Simulation summary

DFT-HSE06 predicts that Sr₃CaZr₄N₈ in C2/m has a mean atomic volume of 14.1 Å3/atom.
SevenNet-l3i5 (machine-learned potential) predicts that Ti4Mo2CoNi in I4/mmm has a mean atomic volume of 14.5 Å3/atom.
DFT-r2SCAN predicts that double perovskite Ba₂YSbO₆ has a lattice constant a of 8.434 Å. Experimentally, Ba2YSbO6 (Fm-3m) has a = 8.403 Å.
r²SCAN+D3(BJ) gives a nanosheet of Hf₂S₃Se in Pm (4 monolayers) a valence band maximum below the vacuum level of 6.34 eV.
SevenNet-0 (machine-learned potential) gives LaZn2Ga in Pmma a mean atomic volume of 20.6 Å3/atom.
DFT-HSE06 predicts that Sn substituting for Ge in Mn2FeGeN in I4/mcm (1 in 8) has a net magnetic moment of the simulation cell (spin only) of 64 μB and a maximum local spin moment of 2.909 μB.
OFR2 gives CuAgHPS4 in P1 a mean atomic volume of 17.8 Å3/atom.
DFT-r2SCAN predicts that a M-fergusonite lutetium orthoniobate(110) slab (film 14.0 angstroms in thickness) has a calculated band gap of 3.91 eV.
HISS gives a neutral Cu vacancy (site 1 of 5) in NiCu₅ in Amm2 (cell size N_atoms = 36) a D(E) averaged from about 0.4 eV below to about 0.4 eV above EF of 0.256 states/eV per atom.
DFT-HSE06 predicts that an InAl₃As₂Sb₂(112̄0) slab in P3m1 (film 6.4 angstroms in thickness) has an electron affinity χ of 4.26 eV.
DFT-r2SCAN predicts that Ca₄MnHgO₆ in C2/m has a calculated band gap of 0.43 eV.
DFT-PBEsol gives a Ba₆PtAs₂(010) slab in C2/m (film 9.2 angstroms in thickness) a work function Φ of 2.27 eV.
DFT (LDA) gives a Mg₂Ir₃Zn₃(010) slab in Amm2 (film 11.8 angstroms in thickness) a work function Φ of 4.56 eV.
MACE-MPA-0 (machine-learned potential) predicts that a neutral Ag-on-Al antisite defect (site 1 of 2) in Ag₃Al₄ in R3 (28-atom host supercell, Al-rich regime) has a defect formation enthalpy ΔHf of -0.14 eV.
DFT (LDA) predicts that NiZnAs in F4̄3m has a D(E) averaged from about 0.4 eV below to about 0.4 eV above EF of 0.411 states/eV per atom.
DFT-HSE06 predicts that Sn substituting for Nb in CrTa₂NbC₄ in R3m (1/4 substitution) has a D(E) averaged from about 0.4 eV below to about 0.4 eV above EF of 0.219 states/eV per atom, a spin polarization near the Fermi level of -1.82 %, a net magnetic moment of the simulation cell (spin only) of 10.27 μB and a maximum local spin moment of 2.549 μB.
DFT-r2SCAN predicts that a neutral Ir interstitial in Sc6IrO12 in R-3 (38-atom cell) has a maximum atomic displacement in the host lattice of 0.357 Å.
PBEsol+SOC predicts that a neutral H vacancy in NaCu₂H₂Se₂O₁₀ in C2/m (cell size N_atoms = 34) has a net magnetic moment of the simulation cell (spin only) of 0.998 μB, a maximum local spin moment of 0.259 μB and a maximum on-site orbital magnetic moment (absolute value) of 0.013 μB.
r²SCAN+SOC predicts that a neutral Ge vacancy (5-fold site) in Sr₂MgRh₄Ge₃ in P4̄m2 (30-atom supercell, referenced to the pure elements) (remark: doubtful: it includes the strain energy of another functional's geometry) has a defect formation enthalpy ΔHf of 3.28 eV.
HSE06+D3(BJ) gives Al substituting for Cd in Cd₂SnBr₆ in C2/m (1/8 substitution) (remark: doubtful: a missing or small moment may come from starting with too little spin, or none) a calculated widest band gap in the vicinity of the Fermi level of 1.787 eV and a calculated occupied-unoccupied gap of 0.000 eV.
DFT (LDA) gives N substituting for O (site 1 of 9) in GaAlO₃ in Cm (1/27 substitution) a net magnetic moment of the simulation cell (spin only) of 1 μB and a maximum local spin moment of 0.629 μB.
DFT-HSE06 gives a Sr₂GdO₄(010) slab in Pbam (film 10.0 angstroms in thickness) (remark: doubtful: it includes the strain energy of another functional's geometry) a surface energy per unit area of 0.91 J m⁻².
DFT-r2SCAN gives Sn substituting for P (3-fold site) in BaP₃ in C2/m (1/24 substitution) (remark: doubtful: the moment doesn't fit the electron count, so bands are partly filled on this k-mesh) a net magnetic moment of the simulation cell (spin only) of 0.832 μB and a maximum local spin moment of 0.069 μB.
PET-MAD-S 1.6 (machine-learned potential) gives SrGeF in R3̄m a formation energy of -2.39 eV/atom.